tetragonal sodium tetrathioarsenate in P-421c
functional: HSE06@PBE
theoretical E_gap: 2.54 eV

monoclinic VCuBr2F in P2/m
functional: r2SCAN
remark: doubtful
theoretical E_gap: 0.56 eV

cubic GeSi7 in P-43m
functional: HSE06
theoretical E_gap: 1.13 eV

rhombohedral Li5F3Cl2 in R-3m
functional: r2SCAN
theoretical E_gap: 5.58 eV

monoclinic TiSnS4 in Pc, (001) in-plane biaxial strain of +1.2%
functional: HSE06
remark: doubtful: the k-points may have missed a band edge, or a crossing of bands
theoretical E_gap: 0.57 eV

orthorhombic Ag5CuSn2 in Pmm2, uniaxial strain ε = -1% along [010]
functional: PW91
theoretical E_gap: 0.00 eV

monoclinic Ge4S2SeTe in Pm
functional: PBE0@PBE
theoretical E_gap: 1.52 eV

Bi2SSeTe, two-dimensional crystal, +0.75% in-plane biaxial strain
functional: HSE03
theoretical E_gap: 1.63 eV

monoclinic ScYGaN3 in Cm
functional: PBE
theoretical E_gap: 1.80 eV

zinc-blende mercury(II) selenide in F-43m
functional: AM05
theoretical E_gap: 0.00 eV
experiment: band gap = 0.0 eV (zero-gap material)

cubic KBaZrNbO6 in F-43m, in the KBaTiNbO6 lattice
functional: HSE06
theoretical E_gap: 3.90 eV

rhombohedral Ga5BN6 in R3
functional: HSE06
theoretical E_gap: 3.69 eV

Sn3Ge4Si5 in P3m1, -1.5% biaxial strain in the (0001) plane
functional: PBE
theoretical E_gap: 0.00 eV

Ti2CN in P-6m2
functional: PBE
theoretical E_gap: 0.00 eV

hexagonal titanium(IV) oxide in P6222, external pressure of 6 GPa
functional: HSEsol
theoretical E_gap: 5.15 eV
experiment: TiO2 (anatase, I41/amd) at ambient pressure: band gap = 3.29 eV

Si5C3Ge2 in Cm, +3.6% uniaxial strain along [001], other dimensions held
functional: PBEsol
theoretical E_gap: 0.00 eV

SnBiSbTe4, two-dimensional crystal, -3% in-plane biaxial strain
functional: PBE0@PBE
theoretical E_gap: 1.48 eV

rhombohedral BiAlO3 in R3m, (0001) in-plane biaxial strain of -1.5%
functional: PBE0@PBE
theoretical E_gap: 4.69 eV

In2AlN3 in P3m1, +1% biaxial strain in the (10-10) plane
functional: HSE06@PBE
theoretical E_gap: 1.03 eV

hexagonal plumbous chloride in P63mc
functional: HSEsol
theoretical E_gap: 3.84 eV
experiment: PbCl2 (Pnma): band gap = 4.86 eV (probably a direct gap, at an unstated temperature, from optical spectra, on microcrystals embedded in NaCl)

trigonal bismuth scandium oxide in P3m1
functional: mBJ
theoretical E_gap: 2.73 eV

tetragonal BaFCl in P4/nmm
functional: PBEsol+D3
theoretical E_gap: 5.67 eV

Co3Cu in P-6m2
functional: r2SCAN
theoretical E_gap: 0.00 eV

cubic BaSnO3 in Pm-3m
functional: LAK
theoretical E_gap: 1.56 eV
experiment: band gap = 2.95 eV (cubic perovskite, single crystal, optical transmission)